First-principles data

Crystal  Space group  System  Functional  Remark  Result  lab value
Hf7Cu4S16  R-3m  -  r2SCAN  -  density 6.03 g/cm³; E_compound − E_competing phases -1 meV/atom; cohesive energy of the solid 5.44 eV/atom  -
HgLi2S2  C2/m  -  the study of doping limits (r²SCAN+rVV10, against HSE06's band edges)  -  Fermi-level limit for hole doping, measured upward from the top of the valence band 0.74 eV; depth of the n-type pinning level below the bottom of the conduction band 0.91 eV; lesser of the p-type doping limit above EV and the n-type doping limit below EC 0.74 eV  -
orthorhombic lanthanum scandium oxide  -  -  PBEsol  -  density 5.89 g/cm³; E_compound − E_competing phases -53 meV/atom  density 5.786 g/cm³ (perovskite, from unit-cell volume)
V6Fe5MgO24  P1  -  r²SCAN+U  -  density 3.51 g/cm³; E_compound − E_competing phases 31 meV/atom  -
Mn2Co3Sb4  P42/m  -  r2SCAN  -  net magnetic moment μ 1.24 μB per atom  -
AlZn2CuSe4  I-42m  (102) facet  r²SCAN+rVV10  -  E_surf 0.62 J m⁻²  -
Ti5Cu2O11  P-1  -  r²SCANh  -  cell volume per atom 12.8 Å³/atom  -
Ga3InN4  Pmn2_1  -  r2SCAN  -  ε_elec from r2SCAN 5.95  -
carborundum  Pnma  -  r2SCAN  -  bulk modulus 222 GPa  SiC (zinc-blende (B3, 3C), F-43m): bulk modulus 221 GPa (powder, 300 K, in situ synchrotron XRD)
AgYPoO  P4/nmm  -  r2SCAN  -  cell volume per atom 21.4 Å³/atom  -
Zr2CoPTe2  R-3m  -  r2SCAN  -  computed E_gap 0.00 eV  -
Ho2S3  R-3c  -  HSE06  4f levels left out  computed smallest direct gap 3.71 eV  Ho2S3 (monoclinic, P21/m): band gap 2.58 eV
PbPd2Rh2FeMn2  Pmmn  -  r2SCAN  -  cell volume per atom 15.5 Å³/atom  -
PaB2C  I41/amd  -  r2SCAN  -  computed E_gap 0.00 eV  -
AlFe2Sc6  Immm  -  r2SCAN  -  ΔHf -0.13 eV/atom  -
HfNi3  I4/mmm  -  r2SCAN  -  average formation energy E_f for a vacancy set 1.79 eV  -